DFT results

formula  space group  system  method  remark  result  experiment
Cu2CdSnO4  P-3m1  at 20 GPa  HSEsol  -  calculated VBM–CBM gap 0.0 eV  -
PdNi3  P4/mmm  -1.2% uniaxial strain along [110]  CHGNet 0.3.0 (machine-learned potential)  -  energy relative to the unstrained structure 0.648 meV per atom; uniaxial tensile stress (negative in compression) -1.290 GPa  -
Cu2PbGeSe4  I-4  -4.5% biaxial strain in the (001) plane  PET-OMAD-S (machine-learned potential)  -  average volume per atom 24 Å3/atom  -
Cd4SnS3Te2  I4mm  -  DFT-HSE06  -  calculated VBM–CBM gap 0.0 eV  -
Sr2RhO2S2  Imm2  -1.5% uniaxial strain along [001]  DFT-PBE  -  calculated VBM–CBM gap 0.0 eV  -
Ru3Co3Al2  P-6m2  -  SevenNet-l3i5 (machine-learned potential)  -  bulk modulus K 211 GPa  -
Pb2TiSnO6  I4mm  -1% uniaxial strain along [100]  DFT-PBEsol  -  energy relative to the unstrained structure 0.930 meV per atom; uniaxial tensile stress (negative in compression) -2.114 GPa  -
TiMoTe4  P-6m2  at 6 GPa  r2SCAN+rVV10  -  calculated VBM–CBM gap 0.0 eV  -
tetragonal rutile tin(IV) oxide  -  -1.5% uniaxial strain along [001]  DFT (LDA)  -  conduction-band effective mass 0.19 m_0  unstrained SnO2 (P42/mnm): electron mass = 0.3 m_e (density-of-states)
Be (beryllium)  P6_3/mmc  -  DFT-r2SCAN  -  near-Fermi-level density of states (DOS, window half-width ≈ 0.2 eV) 0.054 states/eV per atom  -
ZrTa3Si4  Pmm2  -  DFT-PBEsol  -  density 9.597 g/cm3; average distance from each atom to its closest neighbor 2.642 angstrom; cell length a 3.388 angstrom; b-axis length 7.889 angstrom; c 4.832 angstrom; average first-shell bond length around the Ta site 2.851 angstrom  -
Ge8Si7C  Cm  -  DFT-r2SCAN  -  near-Fermi-level density of states (DOS, window half-width ≈ 0.4 eV) 0.062 states/eV per atom  -
InCoO3  P63/mmc  -  DFT-PBE  -  average volume per atom 11 Å3/atom  -
NbWMo2S8  P3m1  +2% biaxial strain in the (0001) plane  optB88-vdW  doubtful  near-Fermi-level density of states (DOS, window half-width ≈ 0.4 eV) 0.194 states/eV per atom  -
PtAu  P4/mmm  -  PET-OMAD-S (machine-learned potential)  -  polycrystalline shear modulus in the Voigt-Reuss-Hill approximation 33.37 GPa; Hill Young's modulus EH 95.26 GPa; elastic tensor component C11 285.1 GPa; elastic tensor component C12 168.0 GPa; elastic tensor component C13 203.8 GPa; elastic tensor component C33 241.8 GPa  -
monoclinic InSe  C2/m  +0.75% uniaxial strain along [010]  PBE+D3(BJ)  without LO-TO splitting  top zone-centre optical mode 211 cm⁻¹  unstrained InSe (γ (3R), R3m): highest zone-centre phonon = 225 cm⁻¹ (single crystal, A1 nonpolar mode, Raman scattering)
Ga2Sb2S3Te3  Cm  -  PET-OMat-S+D3(BJ) (machine-learned potential)  -  formation energy -0.3 eV per atom  -
cubic lead hafnium oxide  -  -  r2SCAN+SOC  -  conduction-band effective mass 0.30 m_0  -
Ni2OSBr2  Pmm2  -  revTPSS  -  calculated VBM–CBM gap 0.0 eV  -
WRu11  R32  -  GFN1-xTB (tight binding)  -  elastic tensor component C44 134.4 GPa  -
Li8SiGeO8  Amm2  +1.6% uniaxial strain along [010]  HSE06@PBE  -  calculated minimum direct band gap 6.383 eV  -
Sn2GeSeTe2  P-3m1  -  DFT-PBE  -  lowest zone-centre optic mode frequency (negative when imaginary) -59.25 cm⁻¹  -
WMo3S6Te2  Imm2  +1.5% biaxial strain in the (010) plane  rev-vdW-DF2  doubtful: the gap is so narrow that the bands may be inverted  directionally averaged hole effective mass (harmonic mean) 2.293 m_0  -
Mg3ZnGe2O8  R-3m  -  MACE-MPA-0 (machine-learned potential)  -  bulk modulus K 158 GPa  -
TiSnS4  P3m1  -  r2SCAN+D3(BJ)  -  density 3.839 g/cm3; average distance from each atom to its closest neighbor 2.493 angstrom; cell length a 3.543 angstrom; c 11.73 angstrom; average Ti-site bond length (6 nearest neighbors) 2.450 angstrom  -
Ti3TaNi2Al6  P2/m  -  PET-OMat-S (machine-learned potential)  -  formation energy -0.4 eV per atom  -
TiPtSe2Te2  P-3m1  at 1 GPa  r2SCAN+rVV10  -  magnetic moment per atom 0.1 Bohr magnetons per atom  -
SbI3Cl8  P-1  +1% uniaxial strain along [100]  PBE+D3(BJ)  doubtful  conduction-band effective mass 1.93 m_0  -
CuPt-ordered GaAlAs2  -  +3% uniaxial strain along [0001]  DFT-PBE  -  energy relative to the unstrained structure 7.771 meV per atom; uniaxial tensile stress (negative in compression) 3.488 GPa  -
VF2 (vanadium difluoride)  P4_2/mnm  -  PBE+U  -  average volume per atom 13 Å3/atom  volume = 12.44 Å³/atom (diffraction)
Sr2TaSnO6  P4/mmm  -  MACE-MPA-0 (machine-learned potential)  -  elastic tensor component C44 55.26 GPa  -
GaScBN3  P3m1  -  PBE0  -  calculated minimum direct band gap 4.207 eV  -